Simulation summary

fcc yttrium
functional: DFT (PBEsol)
bulk elastic modulus: 42 GPa
observed: Y (P63/mmc): bulk modulus 41.17 GPa (single crystal, ultrasonic pulse-echo elastic constants of Smith and Gjevre)

A15 trichromium silicide, point defect Al_Si, sublattice concentration 1/8
functional: LAK
electronic density of states near the Fermi level (within about 0.4 eV): 0.632 states/eV per atom

Li2TaNbO6 [R3]
functional: DFT (r2SCAN)
remark: doubtful: it includes the strain energy of another functional's geometry
energy of mixing ΔE_mix (reference states: LiNbO3 and LiTaO3, both in space group R-3): 0.986 meV atom⁻¹

Al4Ni3CoMn4Si4 [P-43m]
functional: DFT (PBE)
calculated density: 6.172 g/cm3
mean distance to the closest neighbouring atom: 2.434 angstrom
cell parameter a: 5.663 angstrom
avg. distance from Co to its 8 NNs: 2.423 angstrom
avg. distance from Ni to its 8 NNs: 2.462 angstrom

ordered Ga0.2Al0.8As0.6Sb0.4 [R3m]
functional: DFT (PBEsol)
remark: doubtful: the gap is so narrow that the bands may be crossed or inverted
theoretical band-gap energy: 0.04 eV

IrNiSi2 [Pmn21], (100) surface, 7.0 Å film
functional: PET-OMat-S (machine-learned potential)
surface energy: 1.84 J m-2

Hf2ZrTi2N5 [I4/mmm], (110) surface, 8.8 Å film
functional: PW91
remark: doubtful: it includes the strain energy of another functional's geometry
surface energy: 1.43 J m-2

lanthanum copper oxysulfide [P4/nmm], (100)-oriented surface, 7.9 Å thick
functional: DFT (PBEsol)
VBM depth below vacuum: 3.98 eV

ordered LaAl0.5Ga0.5O3 [R-3]
functional: MACE-MPA-0 (machine-learned potential)
bulk elastic modulus: 180 GPa

niobium diselenide [P63/mmc], nanosheet, 1 layer thick
functional: DFT (LDA)
work function: 5.77 eV
observed: NbSe2 (P63/mmc): work function 5.9 eV

indium gallium aluminum nitride InGaAlN3 [P21]
functional: PBE+D3
electron band mass: 0.19 m0

ordered Mg0.75Zn0.25S [P-6m2]
functional: MACE-MPA-0 (machine-learned potential)
ΔEf: -1.20 eV atom⁻¹